First-principles data

Within PBEsol, triclinic Zn8AgSe9 in P1 (close pair) is found to have a calculated largest E_g near the Fermi energy of 0.956 eV and a calculated energy gap between occupied and unoccupied states of 0.000 eV. Cd substituting for Al in PdGa4Al in I4/mcm (12.5% Cd) was studied in r2SCAN, where its lattice constant a equals 6.394 Å, its lattice constant c equals 9.988 Å, its average bond length at the dopant site (10 nearest neighbors) equals 2.815 Å and its atomic volume change ΔΩ/Ω_0 equals 0.903 %. Within r2SCAN, a neutral B interstitial in ZrMnRh2 in P4/mmm (32-atom cell) (remark: not the ground state) is found to have a largest displacement magnitude among host-lattice atoms of 0.345 Å. Within rev-vdW-DF2, B at the Al position (site 1 of 3) in monoclinic In3Ga2Al3As8 in Cm (1 in 9) is found to have a calculated largest E_g near the Fermi energy of 0.346 eV and a calculated energy gap between occupied and unoccupied states of 0.346 eV. tetragonal Na3CrO4(100) surface in I-42m (5.0 Å film) was studied in r²SCAN+rVV10, where its magnetic moment equals 0.12 μ_B/atom. Within PBEsol, tetragonal Sc5Ag4Zn(110) surface in P4/mmm (9.5 Å film) is found to have an electronic density of states near the Fermi level (within about 0.2 eV) of 1.097 states/eV per atom. Within MACE-MPA-0 (machine-learned potential), monoclinic Sc4CN(010) surface in C2/m (6.5 Å film) is found to have a surface energy γ of 1.55 J/m2. In the lab, SrTiO3 (I4/mcm) shows a band gap of 3.25 eV (perovskite, single crystal, 8 K, time-gated photoluminescence). Within PBEsol, tetragonal strontium titanium oxide is found to have a calculated largest E_g near the Fermi energy of 1.969 eV and a calculated energy gap between occupied and unoccupied states of 1.969 eV. Ag at the Ti position in titania-II in Pbcn (1 in 8) was studied in r²SCAN+rVV10, where its substitution energy equals 11.62 eV. Within r2SCAN, tetragonal MnGaGe(001) surface in I4/mmm (11.5 Å film) is found to have an electronic density of states near the Fermi level (within about 0.2 eV) of 0.405 states/eV per atom, a spin polarisation in the vicinity of the Fermi level of -14.37 % and a largest on-site spin moment of 3.594 μB. Within HSEsol, tetragonal Hf4Se(100) surface in I-42d (16.5 Å film) is found to have an E_vac − E_F of 3.18 eV. Within PBEsol+DMFT, a neutral vacant Fe site in tetragonal FeSb2O6 in P42/mnm (36-atom cell) is found to have a max. long-lived d moment (PM state) of 4.781 μB and an instantaneous d-shell moment (maximum over sites) of 4.802 μB. Within PBEsol, Rh3NiZn4 in P4/mmm is found to have a bulk modulus B of 193 GPa. A neutral vacant B site in α-CaB2H8 in Fddd (44-atom cell, from the pure elements) was studied in PBEsol, where its defect formation energy equals 2.82 eV. A neutral Pd-on-Au antisite (12-fold site) in La2Pd2Au3 in C2/m (28-atom cell, from the pure elements) was studied in PBEsol, where its defect formation energy equals 0.07 eV. Within HSE06, monoclinic Ag3Cd2BiO6(010) surface in C2/m (5.1 Å film) is found to have a calculated lowest direct bandgap of 1.232 eV.